1. Na2SnS2Te (Imm2): PBEsol+D3(BJ)-ATM mean atomic volume 30.1 Å³ per atom
2. BaAs₃ (C2/m), uniaxially strained by +2% along [001]: DFT-r2SCAN mean atomic volume 28.3 Å³ per atom
3. C₃₄H₂₆ (P-1): r²SCAN+D3(BJ) (remark: doubtful: the cell isn't fully relaxed) mean atomic volume 9.4 Å³ per atom; vs measured: volume = 10.18 Å³/atom (293 K, diffraction)
4. Mg₄La₄N₄SO₃ (Cm): DFT-HSE06 mean atomic volume 17.5 Å³ per atom